Simulation summary

Task: estimate the r2SCAN+U result for cobalt ultraphosphate (P-1).
Answer: volume 12 Å³ per atom
Experimentally, CoP4O11 (P21/c) has a volume of 12.88 Å³/atom (diffraction).